Computed values

At the PBEsol level, the (11-20) face of 3R-YCuO2 (d_slab = 3.5 Å) shows a calculated VBM–CBM gap of 2.5 eV. As measured, bulk YCuO2 (phase not stated) has an optical gap of 3.5 eV.

According to r²SCAN+D4, the (100) face of orthorhombic KAuS in Cmcm (d_slab = 6.3 Å) has a calculated VBM–CBM gap of 2.5 eV.

At the r²SCAN+D3(BJ) level, orthorhombic Ba4BiP in Cmcm shows a calculated VBM–CBM gap of 0.0 eV.

At the r2SCAN level, the (11-20) surface of ScAl3N4 in P3m1 (8.0 Å film) shows a calculated VBM–CBM gap of 2.9 eV.

At the PBE0+D3(BJ) level, a thin (100)-oriented layer of SrCaTi2O6 (≈8-Å-thick layer) shows a calculated VBM–CBM gap of 4.7 eV.

At the revPBE level, the (11-20) face of trigonal PdNiIn3 in P3m1 (d_slab = 4.4 Å) shows a calculated VBM–CBM gap of 0.0 eV.

At the r2SCAN level, monoclinic MgCd2ZnHg2O6 in Cm shows a calculated VBM–CBM gap of 0.0 eV.

According to LDA (VWN), the (001) face of rock-salt scandium(III) nitride (d_slab = 6.8 Å) (remark: doubtful: the gap is so narrow that the bands may be crossed or inverted) has a calculated VBM–CBM gap of 0.1 eV. Experimentally, bulk ScN (Fm-3m) has a band gap of 0.9 eV.

According to PBE, the (11-20) face of trigonal Al4PBi2Sb in P3m1 (d_slab = 4.3 Å) has a calculated VBM–CBM gap of 1.6 eV.

At the PBEsol level, a (111) film of LiZn (about 14 Å thick, with Pd for the outermost Li) shows a calculated VBM–CBM gap of 0.0 eV.

According to r2SCAN, the (010) face of monoclinic GaAl4As5 in Cm (d_slab = 4.0 Å) has a calculated VBM–CBM gap of 2.2 eV.

At the PBEsol+U level, tetragonal Ag6Cr2O8BrCl in P4mm shows a calculated VBM–CBM gap of 1.2 eV.

At the LDA level, monoclinic MnInV2O8 in C2/m shows a calculated VBM–CBM gap of 0.0 eV.

At the PBE+D3 level, Al3Ag in Pm-3m shows a calculated VBM–CBM gap of 0.0 eV.

According to HSE06, tetragonal YScN2 in P4/mmm has a calculated VBM–CBM gap of 1.0 eV.

At the r2SCAN level, the (10-10) face of wurtzite aluminum monophosphide in P63mc (d_slab = 10.0 Å) shows a calculated VBM–CBM gap of 2.2 eV. Experiment gives bulk AlP (phase not stated) a band gap of 2.45 eV (approximate).

At the PBEsol+U level, cubic MgCr2Se4 in Fd-3m shows a calculated VBM–CBM gap of 0.6 eV.

According to PBEsol, the (001) face of rock-salt cadmium(II) selenide (d_slab = 8.5 Å) has a calculated VBM–CBM gap of 0.0 eV. As measured, bulk CdSe (hexagonal, point group 6mm) has a band gap of 1.67 eV (single crystal, 298 K, direct).

At the rev-vdW-DF2 level, an atomically thin sheet of CdI2-type iron diiodide (layer count 4) shows a calculated VBM–CBM gap of 0.0 eV.

According to HSE06, tetragonal In3GaSe4 in I422 (remark: doubtful: the step to a band edge, which was taken from another method's bands, may not hold here) has a calculated VBM–CBM gap of 0.0 eV.

According to HSE06@PBE, a sheet of SnO2 in P-3m1 (2 layers) has a calculated VBM–CBM gap of 3.8 eV. When bulk SnO2 (phase not stated) is measured, the band gap is 3.6 eV (macroscopic bulk).

At the HSE06@PBE level, the (11-20) face of trigonal InAlAsP in P3m1 (d_slab = 4.1 Å) shows a calculated VBM–CBM gap of 2.7 eV.

According to PBE, the (11-20) face of trigonal WSiC2 in P3m1 (d_slab = 7.7 Å) has a calculated VBM–CBM gap of 0.0 eV.

According to RPBE, the (11-20) surface of alpha-GeTe in R3m (16.9 Å film) has a calculated VBM–CBM gap of 0.7 eV. Measurements on bulk GeTe (distorted rock salt, R3m) find a band gap of 0.6 eV.

According to HSE06, an atomically thin sheet of ZrTiSn2S8 has a calculated VBM–CBM gap of 1.0 eV.

According to HSE06@PBE, Zn3SO2 in Cmc21 has a calculated VBM–CBM gap of 2.7 eV.

At the HSE06@PBE level, monoclinic W4S7Te in Cm shows a calculated VBM–CBM gap of 1.3 eV.

According to LDA, monoclinic TiV3Co2Pd2Si4 in Pm has a calculated VBM–CBM gap of 0.0 eV.

According to PBEsol+D3, the (11-20) face of wurtzite indium mononitride (d_slab = 7.2 Å) has a calculated VBM–CBM gap of 0.6 eV. In the lab, bulk InN (wurtzite, P63mc) shows a band gap of 0.7 eV (298 K, approximate).

At the PBEsol+D3 level, the (110) face of 3C-gallium monophosphide (d_slab = 9.6 Å) shows a calculated VBM–CBM gap of 0.9 eV. As measured, bulk GaP (F-43m) has a band gap of 2.24 eV (300 K).

At the HSE06 level, the (100) face of tetragonal Al3As2Sb in I-4m2 (d_slab = 6.3 Å) shows a calculated VBM–CBM gap of 0.5 eV.

At the RPBE level, Nb4SiGe2Sn3 in Imm2 shows a calculated VBM–CBM gap of 0.0 eV.